{"compound": "ZrHf₃Ge₄Sb₄", "space_group": "I4mm, tetragonal", "system": "under 2 GPa", "method": "PET-OMat-S (machine-learned potential)", "atomic volume [A^3/atom]": 20.7}
{"compound": "Sr3Al2O6", "space_group": "I4/mmm", "method": "rigid-ion Morse (force field)", "atomic volume [A^3/atom]": 13.1}
{"compound": "Al₉Ni₂Ti", "space_group": "P1̄, triclinic", "method": "BEEF-vdW", "formation energy per atom [eV/atom]": -0.24}
{"compound": "W₂Mo₂Se₇S", "space_group": "Cm, monoclinic", "method": "HSE06+D3(BJ)", "computed VBM–CBM gap [eV]": 1.30}
{"compound": "HgBiSbF8", "space_group": "Cm", "method": "DFT-PBEsol", "atomic volume [A^3/atom]": 15.9}
{"compound": "ordered Sn₀.₇₅Ge₀.₂₅O₂", "space_group": "R3̄, rhombohedral", "method": "MS2", "atomic volume [A^3/atom]": 10.5}
{"compound": "CdLiPS₄", "space_group": "I4̄, tetragonal", "method": "DD-RSH-CAM", "computed VBM–CBM gap [eV]": 4.83}
{"compound": "SrCuIn3", "space_group": "I4mm", "system": "on the lattice of LaCuIn3", "method": "DFT-PBEsol", "ρ(300 K) [μΩ-cm]": 10.6}
{"compound": "HgMg₂STe₂", "space_group": "Imm2, orthorhombic", "method": "DFT (r2SCAN)", "computed lowest direct bandgap [eV]": 1.361}
{"compound": "Be₃N₂", "space_group": "P6₃/mmc, hexagonal", "system": "+1.2% (0001) biaxial strain", "method": "HSE06+BSE", "binding energy Eb of the lowest-energy direct exciton [eV]": 0.324, "EX (lowest bright state) [eV]": 5.682, "n at 589 nm including e–h interaction": 2.224}
{"compound": "ZnPd₆Hf", "space_group": "P4/mmm, tetragonal", "method": "PET-OMat-S (machine-learned potential)", "formation energy per atom [eV/atom]": -0.63}
{"compound": "CsLiSe", "space_group": "P-6m2", "method": "DFT-PBEsol", "shear modulus (VRH average) [GPa]": 13.95, "E_VRH [GPa]": 34.69, "elastic stiffness constant C11 [GPa]": 44.13, "elastic stiffness constant C12 [GPa]": 15.65, "elastic stiffness constant C13 [GPa]": 10.05}
{"compound": "AlGaS₃", "space_group": "Cc, monoclinic", "system": "+1.5% strain along the [001] axis, no transverse cell relaxation", "method": "hybrid DFT (HSE06)", "computed VBM–CBM gap [eV]": 3.29}
{"compound": "Ta₂Si", "space_group": "I4/mcm, tetragonal", "system": "+3% (001) biaxial strain", "method": "PET-OMAD-S (machine-learned potential)", "strain energy Es [meV/atom]": 25.67, "half-trace of the in-plane stress tensor (compression negative) [GPa]": 8.630}
{"compound": "B1 PbS", "method": "r2SCAN0", "computed VBM–CBM gap [eV]": 1.64, "observed": "band gap = 0.4 eV (bulk)"}
{"compound": "ScZrN", "space_group": "P-6m2", "method": "HSEsol", "lowest zone-center optical phonon frequency (negative if imaginary) [1/cm]": 49.94}
{"compound": "KCsS", "space_group": "R3̄m, rhombohedral", "system": "fixed CsRbS cell", "method": "DFT-PBEsol", "mean nearest-neighbor separation [angstrom]": 3.244, "average K-site bond length (4 nearest neighbors) [angstrom]": 3.304}
{"compound": "Zn₃Pb₂S₃Te₂", "space_group": "R3m, rhombohedral", "method": "PET-MAD-S 1.6 (machine-learned potential)", "remark": "without LO-TO splitting", "highest phonon wavenumber at q = 0 (without LO–TO splitting) [1/cm]": 297}
{"compound": "AlTi₂TaB", "space_group": "P4/mmm, tetragonal", "method": "MS-B86bl", "atomic volume [A^3/atom]": 15.7}
{"compound": "ZrHf₂S₆", "space_group": "Cm, monoclinic", "system": "+1% [100] uniaxial strain", "method": "hybrid DFT (HSE06)", "computed lowest direct bandgap [eV]": 1.952, "strain energy Es [meV/atom]": 0.629, "tension-positive uniaxial stress [GPa]": 0.861}
{"compound": "Mo2N", "space_group": "R-3m", "system": "at 2 GPa", "method": "DFT (r2SCAN)", "remark": "without LO-TO splitting", "highest phonon wavenumber at q = 0 (without LO–TO splitting) [1/cm]": 632}
{"compound": "TaRb₂SI₅", "space_group": "I4mm, tetragonal", "method": "PET-OMAD-S (machine-learned potential)", "formation energy per atom [eV/atom]": -1.09}
{"compound": "Ta₃WZr₂", "space_group": "R3̄m, rhombohedral", "method": "hybrid DFT (HSE06)", "lowest zone-center optical phonon frequency (negative if imaginary) [1/cm]": 89.06}
{"compound": "RuLaBa₂O₆", "space_group": "R3̄, rhombohedral", "system": "-0.75% (0001) biaxial strain", "method": "hybrid DFT (HSE06)", "remark": "not the ground state", "lattice parameter along the a axis [angstrom]": 6.016, "lattice parameter c [angstrom]": 14.77, "crystal density [g/cm³]": 6.569, "mean nearest-neighbor separation [angstrom]": 2.147, "minimum first-shell distance around Ba [angstrom]": 2.756, "largest Ba–ligand distance in the first coordination shell [angstrom]": 3.040}
{"compound": "VTaSi", "space_group": "Imma, orthorhombic", "method": "LAK", "N(E) within ~0.2 eV of EF [states/eV per atom]": 0.604}
{"compound": "2H-WSe₂", "system": "+4.5% (0001) biaxial strain", "method": "r2SCAN+rVV10", "remark": "without LO-TO splitting", "highest phonon wavenumber at q = 0 (without LO–TO splitting) [1/cm]": 294, "observed": "unstrained WSe2 (P63/mmc): highest zone-centre phonon = 310 cm⁻¹ (resonant Raman scattering)"}
{"compound": "Au₃PdZr₂", "space_group": "P4mm, tetragonal", "method": "DFT-PBEsol", "formation energy per atom [eV/atom]": -0.73}
{"compound": "Ga4InSb5", "space_group": "Imm2", "method": "PET-OMAD-S (machine-learned potential)", "formation energy per atom [eV/atom]": -0.11}
{"compound": "Sc2TaNbO8", "space_group": "C2", "method": "SevenNet-0 (machine-learned potential)", "formation energy per atom [eV/atom]": -3.09}
{"compound": "PdPtSi", "space_group": "F-43m", "method": "DFT (LDA)", "atomic volume [A^3/atom]": 14.8}
{"compound": "Hf₄N₄At₃Br", "space_group": "Fmm2, orthorhombic", "method": "r2SCAN+D3(BJ)", "lowest zone-center optical phonon frequency (negative if imaginary) [1/cm]": 34.18}
{"compound": "Zr₂HfS₂Se₄", "space_group": "P3m1, trigonal", "method": "r2SCAN+D3(BJ)", "lowest zone-center optical phonon frequency (negative if imaginary) [1/cm]": 19.95}